Computed values

BaAu₂SiSe₄ (I222); DFT (r2SCAN); average volume per atom: 27.8 Å³/atom
ScNbO4 (Cmc21); hybrid DFT (HSE06); average volume per atom: 12.6 Å³/atom
gray tin (elemental tin); TM; average volume per atom: 34.3 Å³/atom; vs measured: volume 34.19 Å³/atom (diffraction)
MgPt₅ intermetallic (Cmmm), +1.5% [100] uniaxial strain; hybrid DFT (HSE06); average volume per atom: 15.1 Å³/atom
L12 PtNi3 (Pm-3m); hybrid DFT (HSE06); average volume per atom: 12.7 Å³/atom
PdAg intermetallic (Pmma); PET-OMAD-S (machine-learned potential); average volume per atom: 15.5 Å³/atom
CuAuIn₂ intermetallic (P4/mmm), pressure: 10 GPa; r2SCAN-L; average volume per atom: 17.6 Å³/atom
YGdAl₄ intermetallic (F4̄3m); DFT (r2SCAN); average volume per atom: 20.3 Å³/atom
InGa5Bi6 (P3m1), at 8 GPa; DFT-PBEsol; average volume per atom: 28.4 Å³/atom
Rb3BAs2 (C2/c), at 4.5 GPa; PBEsol0; average volume per atom: 28.3 Å³/atom; vs measured: Rb3BAs2 (C2/c) at ambient pressure: volume 34.62 Å³/atom (diffraction)
CdSiN₂ (I4̄2d); DFT (r2SCAN); average volume per atom: 11.8 Å³/atom
NbW2Mo3 (Amm2); HISS; average volume per atom: 15.8 Å³/atom